First-principles data

* wurtzite boron phosphide (P6₃mc): r2SCAN meta-GGA a-axis lattice constant 3.188 angstrom, c lattice constant 5.290 angstrom, D_calc 2.981 g/cm^3, average nearest-neighbor distance 1.957 angstrom, minimum pair distance r_min around B sites 1.957 angstrom [expt.: BP (sphalerite, F-43m): density = 2.97 g/cm³ (theoretical (X-ray) density)]
* hexagonal zinc sulfide, -1% biaxial strain parallel to (0001): DFT (PBEsol) a-axis lattice constant 3.741 angstrom, c lattice constant 6.242 angstrom, D_calc 4.278 g/cm^3, average nearest-neighbor distance 2.305 angstrom, shortest S–X distance (X in the first shell) 2.305 angstrom, longest S bond length in the first coordination shell 2.315 angstrom [expt.: unstrained ZnS (hexagonal, P63mc): a = 3.814, c = 6.258 Å; unstrained ZnS (wurtzite 2H, P63mc): density = 4.09 g/cm³ (X-ray density)]
* trigonal AgCuAl (P3m1): DFT (PBEsol) a-axis lattice constant 2.806 angstrom, c lattice constant 6.395 angstrom, D_calc 7.554 g/cm^3, average nearest-neighbor distance 2.597 angstrom
* aluminum antimonide, external pressure of 2 GPa: DFT (PBEsol) a-axis lattice constant 6.085 angstrom, D_calc 4.384 g/cm^3, average nearest-neighbor distance 2.635 angstrom, shortest Al–X distance (X in the first shell) 2.635 angstrom, longest Al bond length in the first coordination shell 2.635 angstrom, relative volume variation -3.386 % [expt.: AlSb (F-43m) at ambient pressure: density = 4.26 g/cm³ (300 K); AlSb (zincblende, F-43m) at ambient pressure: a = 6.13 Å (293 K)]
* delafossite ScCuO2 (R-3m): DFT (PBEsol) a-axis lattice constant 3.201 angstrom, c lattice constant 16.96 angstrom, D_calc 4.651 g/cm^3, average nearest-neighbor distance 1.889 angstrom [expt.: a = 3.216, c = 17.089 Å (3-layer polytype, diffraction)]
* Heusler HfCu₂Al (Fm3̄m): DFT (PBEsol) a-axis lattice constant 6.134 angstrom, D_calc 9.572 g/cm^3, average nearest-neighbor distance 2.656 angstrom [expt.: a = 6.172 Å (L2_1 (Heusler))]
* rock-salt CaSe (Fm-3m): DFT (PBEsol) a-axis lattice constant 5.876 angstrom, D_calc 3.898 g/cm^3, average nearest-neighbor distance 2.938 angstrom, Se–neighbour distance averaged over the 6 closest atoms 2.938 angstrom [expt.: a = 5.91 Å (rocksalt), density = 3.82 g/cm³]
* rock-salt lanthanum phosphide (Fm3̄m): DFT (PBEsol) a-axis lattice constant 5.976 angstrom, D_calc 5.288 g/cm^3, average nearest-neighbor distance 2.988 angstrom, La–neighbour distance averaged over the 6 closest atoms 2.988 angstrom [expt.: a = 6.01 Å (rock-salt), density = 5.18 g/cm³ (cubic, theoretical density)]